Task: estimate the r²SCAN shifted to the HSE06 gap result for NaLi2AsF6 (space group R3).
Answer: refractive index at 589 nm (across c) 1.57 and refractive index at 589 nm (along c) 1.51

Q: What does r²SCAN+U shifted to the HSE06 gap give for CePmCl5 (space group P21/m)?
A: The refractive index at 589 nm (at 29° from b) is 1.36, the refractive index at 589 nm (at 40° from c) is 1.89 and the refractive index at 589 nm (at 46° from a) is 2.14.

Q: What does r²SCAN+rVV10 shifted to the HSE06 gap give for C12H14N10O (space group P-1)?
A: The refractive index at 589 nm (at 34° from a) is 1.61, the refractive index at 589 nm (at 29° from b) is 1.94 and the refractive index at 589 nm (at 16° from c) is 1.99.

Q: What does r²SCAN shifted to the HSE06 gap give for SrCa2IrO6 (space group P21/c)?
A: The refractive index at 589 nm (along c) is 2.49, the refractive index at 589 nm (along b) is 2.59 and the refractive index at 589 nm (perpendicular to the bc plane) is 2.81.

Q: What does r²SCAN+U+rVV10 shifted to the HSE06 gap give for Sn3VBr8 (space group R-3m)?
A: The refractive index at 589 nm (across c) is 2.39 and the refractive index at 589 nm (along c) is 2.27.

Q: What does r²SCAN+rVV10 shifted to the HSE06 gap give for C10H12MnN2O6 (space group C2/c)?
A: The refractive index at 589 nm (nearly perpendicular to the bc plane) is 1.58, the refractive index at 589 nm (along b) is 1.71 and the refractive index at 589 nm (at 10° from c) is 1.77.

Q: What does r²SCAN shifted to the HSE06 gap give for AgPH2S4 (space group P1)?
A: The refractive index at 589 nm (at 8° from c) is 2.17, the refractive index at 589 nm (nearly perpendicular to the ac plane) is 2.18 and the refractive index at 589 nm (at 32° from a) is 2.29.

Task: estimate the r²SCAN+rVV10 shifted to the HSE06 gap result for Y3In3ZrSe8 (space group R-3m).
Answer: refractive index at 589 nm (across c) 3.27 and refractive index at 589 nm (along c) 3.83

Task: estimate the r²SCAN+rVV10 shifted to the HSE06 gap result for Sb3AsS6 (space group Pmc21).
Answer: refractive index at 589 nm (along a) 4.58, refractive index at 589 nm (along b) 4.02 and refractive index at 589 nm (along c) 3.34

Task: estimate the r²SCAN+rVV10 shifted to the HSE06 gap result for CsRbTeSe (space group P3m1).
Answer: refractive index at 589 nm (across c) 1.91 and refractive index at 589 nm (along c) 2.46

Q: What does r²SCAN shifted to the HSE06 gap give for monoclinic Eu2SiO4?
A: The refractive index at 589 nm (along c) is 2.00, the refractive index at 589 nm (along b) is 2.04 and the refractive index at 589 nm (perpendicular to the bc plane) is 2.05.
Measurements on it find a refractive index of 1.893 (at 589 nm, middle principal value, 295 K, interference microscopy on immersed wedges) and a refractive index of 1.886 (at 589 nm, least principal value, 295 K, interference microscopy on immersed wedges).

Q: What does r²SCAN shifted to the HSE06 gap give for Na3TbEr2S6 (space group C2/m)?
A: The refractive index at 589 nm (perpendicular to the ab plane) is 2.22, the refractive index at 589 nm (along a) is 2.36 and the refractive index at 589 nm (along b) is 2.36.

Task: estimate the r²SCAN shifted to the HSE06 gap result for HgSc(CO3)2 (space group P-1).
Answer: refractive index at 589 nm (at 38° from b) 1.84, refractive index at 589 nm (at 48° from a) 1.94 and refractive index at 589 nm (at 42° from a) 2.19

Task: estimate the r²SCAN+rVV10 shifted to the HSE06 gap result for C6H8ClN3O2 (space group P21/c).
Answer: refractive index at 589 nm (along c) 1.59, refractive index at 589 nm (along b) 1.87 and refractive index at 589 nm (perpendicular to the bc plane) 2.10

Q: What does r²SCAN+rVV10 shifted to the HSE06 gap give for CsLiThS3 (space group Cmcm)?
A: The refractive index at 589 nm (along a) is 2.32, the refractive index at 589 nm (along b) is 2.14 and the refractive index at 589 nm (along c) is 2.26.

Task: estimate the r²SCAN shifted to the HSE06 gap result for Cs2Mg(SeO3)2 (space group R-3m).
Answer: refractive index at 589 nm (across c) 1.85 and refractive index at 589 nm (along c) 1.72

Q: What does r²SCAN+rVV10 shifted to the HSE06 gap give for LiAgSnCl4 (space group Imma)?
A: The refractive index at 589 nm (along a) is 2.04, the refractive index at 589 nm (along b) is 2.05 and the refractive index at 589 nm (along c) is 2.05.

Task: estimate the r²SCAN shifted to the HSE06 gap result for K3AgMg2F9 (space group C2/m).
Answer: refractive index at 589 nm (along b) 1.48, refractive index at 589 nm (at 29° from c) 1.48 and refractive index at 589 nm (at 31° from a) 1.54

Q: What does r²SCAN+U shifted to the HSE06 gap give for SrCr2F6 (space group C2/m)?
A: The refractive index at 589 nm (at 19° from c) is 1.48, the refractive index at 589 nm (along b) is 1.50 and the refractive index at 589 nm (at 15° from a) is 1.50.

Q: What does r²SCAN+U+rVV10 shifted to the HSE06 gap give for CoUI6 (space group P-1)?
A: The refractive index at 589 nm (at 29° from b) is 2.16, the refractive index at 589 nm (at 56° from c) is 2.17 and the refractive index at 589 nm (at 12° from a) is 2.31.

Q: What does r²SCAN shifted to the HSE06 gap give for tetragonal Al2S3?
A: The refractive index at 589 nm (across c) is 2.44 and the refractive index at 589 nm (along c) is 2.46.

Task: estimate the r²SCAN+rVV10 shifted to the HSE06 gap result for Rb2EuCl4 (space group I4/mmm).
Answer: refractive index at 589 nm (across c) 1.62 and refractive index at 589 nm (along c) 1.59

Q: What does r²SCAN shifted to the HSE06 gap give for TlCu(SeO4)2 (space group R-3)?
A: The refractive index at 589 nm (across c) is 2.34 and the refractive index at 589 nm (along c) is 2.42.

Q: What does r²SCAN+rVV10 shifted to the HSE06 gap give for C4H5CuN2S3 (space group P21/c)?
A: The refractive index at 589 nm (at 31° from c) is 1.89, the refractive index at 589 nm (along b) is 2.18 and the refractive index at 589 nm (at 16° from a) is 2.33.